Computed values

CuInO<sub>2</sub> (copper indium oxide) (P4mm) | DFT-PBE | electronic density of states near the Fermi level (within about 0.2 eV): 0.370 states/eV per atom | average Fermi velocity: 4.883 10⁵ m/s
LiSbOSe (R3m) | WC | ΔH<sub>f</sub>: -0.94 eV/atom
SnCdS<sub>2</sub>, two-dimensional crystal | rSCAN (remark: doubtful) | CBM depth below vacuum: 4.01 eV
K<sub>2</sub>LiFeF<sub>6</sub> (P-3m1) | DFT-PBE (remark: doubtful) | hole conductivity effective mass (directional harmonic mean): 8.346 m0
HfSiC2 (P3m1) | DFT-PBE | ΔH<sub>f</sub>: -0.11 eV/atom
Ag (metallic silver) (R-3m) | DFT-r2SCAN | unit-cell parameter a: 2.909 Å | c-axis length: 21.30 Å | density: 10.32 g/cm³ | average nearest-neighbor distance: 2.901 Å | shortest Ag–X distance (X in the first shell): 2.901 Å | longest center-to-vertex distance in the Ag coordination polyhedron: 2.909 Å; vs expt.: Ag (Fm-3m): density 10.5 g/cm³ (bulk)
La<sub>3</sub>Hg (I4/mmm) | MACE-MPA-0 (machine-learned potential) | ΔH<sub>f</sub>: -0.20 eV/atom
Cs2AgBiCl6 (Fm-3m), on the lattice of Cs2AgInCl6 | DFT-PBE | wavenumber of the lowest-lying optical phonon at the Brillouin zone centre (negative if imaginary): -28.91 cm^-1
Pd<sub>2</sub>GeSi (P4/mmm), constrained to the Ni<sub>2</sub>GeSi lattice | AM05 (remark: doubtful: it relaxed to a cell whose proportions differ from the given one's by over 8%) | electronic density of states near the Fermi level (within about 0.2 eV): 0.280 states/eV per atom | average Fermi velocity: 8.912 10⁵ m/s
vacancy-ordered double perovskite cesium hexachlorotellurate(IV) | revPBE | hole conductivity effective mass (directional harmonic mean): 2.246 m0
TiAlN<sub>2</sub> (P3m1) | DFT-PBEsol | average volume per atom: 11.2 Å³ per atom
Al<sub>2</sub>SeS (P-6m2), -1.6% (0001) biaxial strain | PBE+D3(BJ) | lattice strain perpendicular to the (0001) planes: 0.813 %
α-lithium aluminium oxide (R-3m), -1.5% uniaxial strain parallel to [0001] | DFT-r2SCAN | static dielectric constant κ: 10.6
MoS<sub>2</sub> (moly disulfide), two-dimensional crystal | DFT-PBE | unit-cell parameter a: 3.183 Å | average nearest-neighbor distance: 2.413 Å | thickness between the outermost atoms: 3.127 Å | shortest Mo–X distance (X in the first shell): 2.413 Å | longest center-to-vertex distance in the Mo coordination polyhedron: 2.413 Å
GaIn<sub>2</sub>NAs<sub>2</sub> (I-4m2) | PET-MAD-S 1.6+D3(BJ) (machine-learned potential) | polycrystalline shear modulus in the Voigt-Reuss-Hill approximation: 37.33 GPa | isotropic Young's modulus in the Voigt–Reuss–Hill (VRH) scheme: 96.90 GPa | elastic stiffness constant C<sub>11</sub>: 143.4 GPa | elastic stiffness constant C<sub>12</sub>: 35.71 GPa | elastic stiffness constant C<sub>13</sub>: 62.91 GPa | elastic stiffness constant C<sub>33</sub>: 110.1 GPa
Cd<sub>2</sub>SSe (P3m1) | DFT-PBEsol | average volume per atom: 26.5 Å³ per atom
MoWN<sub>2</sub> (P4/mmm), pressurized to 2.5 GPa | DFT-PBEsol | electronic density of states near the Fermi level (within about 0.2 eV): 0.701 states/eV per atom
orthorhombic tridymite (silicon(IV) oxide) (C222<sub>1</sub>), +2% biaxial strain in (001), no Poisson relaxation | non-SCC DFTB (tight binding) | wavenumber of the lowest-lying optical phonon at the Brillouin zone centre (negative if imaginary): 52.70 cm^-1
hexagonal diamond elemental silicon, +1% (10-10) biaxial strain | DFT (LDA) (remark: doubtful: the gap is so narrow that the bands may be inverted) | electron effective mass m*: 0.27 m0; vs expt.: unstrained Si (phase not stated): electron mass 0.19 m_e (smallest effective mass)
Ag<sub>3</sub>SeS<sub>2</sub> (P4/mmm) | DFT-PBE | density: 6.962 g/cm³ | average nearest-neighbor distance: 2.872 Å | unit-cell parameter a: 3.104 Å | c-axis length: 11.56 Å | mean bond length between the Ag site and its 12 nearest neighbours: 2.983 Å
CoAl (Pm-3m), on the lattice of IrAl | DFT-PBEsol | elastic stiffness constant C<sub>44</sub>: 85.20 GPa | largest on-site spin moment: 0.000 Bohr magnetons | isotropic Poisson ratio (VRH): 0.186 | longitudinal wave speed c<sub>L</sub> in a polycrystal: 5.656 km/s | shear sound speed (polycrystalline): 3.513 km/s | Debye temperature from elastic constants: 485.7 K; vs expt.: unstrained CoAl (Pm-3m): Debye temperature 630 K (calorimetric, adiabatic low-temperature calorimetry)
MgO (magnesium monoxide), +1% (001) biaxial strain | DFT-PBEsol | wavenumber of the lowest-lying optical phonon at the Brillouin zone centre (negative if imaginary): 361.6 cm^-1 | one-third of the trace of the high-frequency dielectric tensor: 3.183 | zero-frequency electronic refractive index (directional average): 1.784 | optical birefringence (extraordinary minus ordinary): -0.011; vs expt.: unstrained MgO (Fm-3m): electronic permittivity 2.95 (table mostly at 300 K), refractive index 1.715 (at 1529.52 nm, 296.45 K)
YGa3 (Pm-3m) | optB88-vdW | bulk modulus B<sub>0</sub>: 67 GPa
BaPbOS (R3m) | DFT-PBE (remark: doubtful) | hole conductivity effective mass (directional harmonic mean): 0.924 m0